Task: estimate the r²SCAN result for Rh6CuNiAl4 (space group I4/mmm) (-1.5% biaxial strain in the (100) plane).
Answer: mean atomic volume 12.7 A^3/atom

Task: estimate the r²SCAN result for CdHgIn2F10 (space group P-1, no. 2).
Answer: mean atomic volume 15.5 A^3/atom

Measurements on unstrained SnO2 (P42/mnm) find a volume of 11.91 Å³/atom (diffraction).
Task: estimate the r²SCAN result for cassiterite (stannic oxide) (ε_biax = +2.4% in the (110) plane).
Answer: mean atomic volume 12.6 A^3/atom

Task: estimate the r²SCAN result for B4NP2As (space group Cm, no. 8).
Answer: mean atomic volume 10.6 A^3/atom

Task: estimate the r²SCAN result for Pb4Zr3O10 (space group I4/mmm, no. 139).
Answer: mean atomic volume 14.9 A^3/atom

Task: estimate the r2SCAN+D3(BJ)-ATM result for Cu2Sc2SeSTe2 (space group C2).
Answer: mean atomic volume 21.7 A^3/atom

Task: estimate the PET-OMat-S (machine-learned potential) result for PtNiCuAl3 (space group P4mm, no. 99).
Answer: mean atomic volume 13.4 A^3/atom

Q: What does GFN1-xTB (tight binding) give for ordered Ga0.2Al0.8As (space group I-4m2, no. 119)?
A: The mean atomic volume is 22.1 A^3/atom.

Q: What does GGA-PBEsol give for TlSe-type In0.5Ga0.5Te?
A: The mean atomic volume is 28.5 A^3/atom.

Task: estimate the r²SCAN result for La3RuZn2 (space group P4/mmm, no. 123).
Answer: mean atomic volume 25.2 A^3/atom

As measured, unstrained FeGe (P213) has a volume of 12.89 Å³/atom (diffraction).
Task: estimate the HISS result for kagome iron germanide (ε_biax = -1.5% in the (10-10) plane) (remark: doubtful).
Answer: mean atomic volume 15.3 A^3/atom

Task: estimate the r²SCAN result for Hf3TaNb2Au2 (space group I4mm, no. 107).
Answer: mean atomic volume 19.0 A^3/atom

Task: estimate the CAM-B3LYP result for ordered Ge0.6Si0.4 (space group R-3m, no. 166).
Answer: mean atomic volume 21.6 A^3/atom

Task: estimate the MACE-MPA-0 (machine-learned potential) result for V4CrW (space group P2/m, no. 10).
Answer: mean atomic volume 13.6 A^3/atom

Task: estimate the rVV10 result for YZnNS (space group R-3m, no. 166).
Answer: mean atomic volume 18.1 A^3/atom

Q: What does rev-vdW-DF2 give for Sr6SiGeO2 (space group Imm2, no. 44) (under 0.5 GPa) (remark: doubtful: the cell isn't fully relaxed)?
A: The mean atomic volume is 25.7 A^3/atom.

Q: What does GGA-PBEsol give for TiAlSi (space group P3212)?
A: The mean atomic volume is 15.1 A^3/atom.

Task: estimate the HISS result for Ba2N2Te (space group C2/m).
Answer: mean atomic volume 27.6 A^3/atom

Task: estimate the PET-MAD-S 1.6 (machine-learned potential) result for GaAl4AsSb4 (space group R3m, no. 160).
Answer: mean atomic volume 28.2 A^3/atom

Q: What does DFT-LDA give for LaAgSi (space group I4_1md, no. 109) (ε_biax = +2.4% in the (001) plane)?
A: The mean atomic volume is 23.2 A^3/atom.

Task: estimate the GGA-PBEsol result for Na4GaICl4 (space group C2/m, no. 12).
Answer: mean atomic volume 25.0 A^3/atom

Task: estimate the GFN1-xTB (tight binding) result for ordered Si0.5Ge0.5 (space group Imm2, no. 44) (under 1.5 GPa).
Answer: mean atomic volume 23.8 A^3/atom

Experiment gives BiVO4 (I41/amd) a volume of 14.63 Å³/atom (diffraction).
Task: estimate the PET-MAD-S 1.6 (machine-learned potential) result for tetragonal zircon BVO.
Answer: mean atomic volume 14.3 A^3/atom

Q: What does HSE give for Lu3Cu2AgO6 (space group C2/m)?
A: The mean atomic volume is 15.1 A^3/atom.

Task: estimate the LAK result for PdAgO2 (space group Pmmm, no. 47) (ε_biax = -1% in the (001) plane).
Answer: mean atomic volume 14.3 A^3/atom

Task: estimate the GGA-PBEsol result for Mg2CdZn3S6 (space group P3m1).
Answer: mean atomic volume 17.0 A^3/atom

When unstrained ZnSe (F-43m) is measured, the volume is 22.55 Å³/atom (diffraction).
Q: What does SOGGA give for cubic zinc(II) selenide (+3% [001] uniaxial strain)?
A: The mean atomic volume is 22.3 A^3/atom.

Task: estimate the GAM result for Ti2V2Pt (space group I4/mmm, no. 139).
Answer: mean atomic volume 15.1 A^3/atom

Task: estimate the BEEF-vdW result for Ca2Cu2PAs (space group P-6m2, no. 187).
Answer: mean atomic volume 19.9 A^3/atom

Q: What does optB86b-vdW give for IrRu (space group C2/m, no. 12)?
A: The mean atomic volume is 13.9 A^3/atom.

Q: What does TM give for PdIn (space group Pnma, no. 62)?
A: The mean atomic volume is 17.7 A^3/atom.

Q: What does r2SCAN+D3(BJ) give for K2PF5 (space group I4mm, no. 107)?
A: The mean atomic volume is 15.8 A^3/atom.